DFT results

Formula & Space group & Case & Theory & Remark & Result & measured \\
\hline
TiCoSi & P-62m & - & HLE17 & doubtful: the average over energy may be far from the value at the Fermi level itself, and can even change the other way & density of states within about 0.2 eV of the Fermi level 0.781 states/eV per atom & - \\
Hf2Ti2CN & Pm & - & HSE06 & - & calculated band gap 0.00 eV & - \\
YSc3Al4Pb4 & Cm & using the YSc3Al4Ge4 cell parameters & SevenNet-0 (machine-learned potential) & without LO-TO splitting & highest zone-center phonon frequency 380 cm-1 & - \\
PbNb2O6 & C2/m & -1.5% equibiaxial strain in (001) & HSE06 & - & lowest optical phonon at the zone centre (negative if imaginary) 50.89 cm⁻¹ & - \\
Be3MgCd2Se6 & C2 & - & PBEsol & - & longitudinal speed of sound in a polycrystal 4.525 km/s; transverse speed of sound in a polycrystal 2.358 km/s; elastic Debye temperature 281.8 K & - \\
Nb3VSe10 & Pm & - & r2SCAN+D3(BJ) & - & volume 25.6 Å³/atom & - \\
YAgSn2S4 & P2/m & - & LDA & doubtful: the gap is so narrow that the bands may be inverted & mean electron effective mass 0.61 m_e & - \\
1T-HfS2 & P-3m1 & +1.5% equibiaxial strain in (0001) & QSGW & - & calculated band gap 2.36 eV & unstrained HfS2 (1T layered, P-3m1): band gap 2.0 eV \\